Computed values

crystal; symmetry; case; functional; remark; result; measured
ZrTiGeSi3; C2221, no. 20; neutral silicon vacancy (VSi) (14-fold site), 36-atom cell; r2SCAN; -; "average outward displacement of the defect's nearest neighbors -0.015 angstrom; maximum change in position of a host atom 0.102 angstrom"; -
BaMg2AgIn; I4mm, no. 107; -; PBEsol; -; density of states N(E) averaged over approximately EF ± 0.4 eV 0.711 states/eV per atom; -
MoCo2; -; (001) film, about 8 Å thick ({0001} on the underlying hexagonal axes); HSE06; doubtful; workfunction 4.68 eV; -
Ti4CuAl3; R3m, no. 160; -; EAM (force field); -; atomic volume 16.9 Å^3/atom; -
MnSbTe; -; neutral antimony vacancy (VSb) in a sheet, 36-atom cell; HSE03; -; "total magnetic moment per cell 39.32 μ_B; maximum atom-resolved spin moment 3.947 μ_B"; -
ZrVSnSe6; Cm, no. 8; isolated sheet, 1 layer; rVV10; -; heat of formation -0.59 eV/atom; -
(001) TiV2Si6 surface; C222, no. 21; 6.4 Å film; PBEsol; -; "density of states N(E) averaged over approximately EF ± 0.2 eV 0.717 states/eV per atom; spin polarisation in the vicinity of the Fermi level -6.84 %; maximum atom-resolved spin moment 0.858 μ_B"; -
MnP-type platinum silicide; -; -; PBEsol; -; atomic volume 14.9 Å^3/atom; volume = 14.79 Å³/atom (diffraction)
Rb2IrF6; Fm-3m; -; optB88-vdW; doubtful: the smearing may have much effect on the result; maximum atom-resolved spin moment 0.619 μ_B; -
Zr4TaS10; C2/m, no. 12; isolated sheet, 1 layer; r2SCAN+D3(BJ); -; density of states N(E) averaged over approximately EF ± 0.2 eV 0.291 states/eV per atom; -
La4P3F; Cmmm, no. 65; substitutional boron impurity at the phosphorus site (BP) (site 1 of 2), 1 in 12; PBEsol; -; density of states N(E) averaged over approximately EF ± 0.4 eV 0.429 states/eV per atom; -
(010) monoclinic La2MnNiO6 surface; -; 8.1 Å film; PBEsol+DMFT; -; calculated band-gap energy 1.49 eV; La2MnNiO6 (P21/c): optical gap = 1.42 eV (assuming direct allowed transitions, at an unstated temperature, from a Tauc plot of absorption, on a polycrystal)